Calculations on ordered ZnS0.25Se0.25Te0.5 [R3m] with r²SCAN yield a lattice constant a of 4.125 Å and a lattice constant c of 80.67 Å.

With HSE12s, we obtain for Magnéli phase O9Ti5 a maximum site-projected spin moment of 0.658 μ_B.

Calculations on indium on the tin site in SiSn3Zr5 [P63/mcm] (1 out of 12) with HSE (remark: doubtful: it includes the strain energy of another functional's geometry) yield a substitutional energy of 0.81 eV.

Calculations on the neutral gallium vacancy in Cl2CuGaI2 [P1] (36-atom host supercell, chemical potentials taken from the elemental phases) with GGA-PBEsol yield a defect formation energy of 3.52 eV.

Calculations on iron on the ruthenium site in PRuTa [Pnma] (1 out of 8) with r²SCAN yield a substitutional energy of 0.53 eV.

Calculations on O2Pu2S [P-3m1] with HISS yield a calculated band gap of 1.23 eV.

With r²SCAN, we obtain for β-Li3TaO4 [C2/c] a calculated maximum gap around the Fermi energy of 5.150 eV and a calculated electronic gap between occupied and empty levels of 5.150 eV. When it is measured, the smallest direct gap is 4.85 eV (diffuse reflectance).

With r²SCAN, we obtain for Fe2Ni3Cu [P4/mmm] a magnetization M of 1.25 μB per atom.

With GGA-PBEsol, we obtain for the neutral boron vacancy in AgBPdPt [R3m] (28-atom supercell) an electronic density of states near the Fermi level (within about 0.4 eV) of 0.308 states/eV per atom.

Calculations on AgCl3Na2 [I4/mmm] with HSE yield a formation energy per atom of -1.48 eV/atom.

With WC, we obtain for the (100) surface of Ta2NbGa2 [P4/mbm] (10.3 Å film) an electronic density of states near the Fermi level (within about 0.2 eV) of 0.704 states/eV per atom.

Calculations on palladium on the aluminum site in D03-ordered AlFe3 (1 out of 8) with GGA-PBEsol yield a lattice constant a of 5.680 Å, an average of the 8 shortest interatomic distances from the doping site of 2.490 Å and a volumetric strain based on volume per atom of 1.066 %.

With WC, we obtain for CdLi2O4Si [Pmn21] a calculated maximum gap around the Fermi energy of 2.767 eV and a calculated electronic gap between occupied and empty levels of 2.767 eV.

Calculations on Fe2GaTi3 [P4/mmm] with r²SCAN yield a formation energy per atom of -0.27 eV/atom.

With SG4, we obtain for Zr substituting for Ti (next to 6 V) in Ti5V7 [P-3m1] (1 in 15) an electronic density of states near the Fermi level (within about 0.4 eV) of 1.857 states/eV per atom.

With GGA-PBEsol, we obtain for AuLaNi4 [P-6m2] a lattice constant a of 5.106 Å and a lattice constant c of 4.031 Å.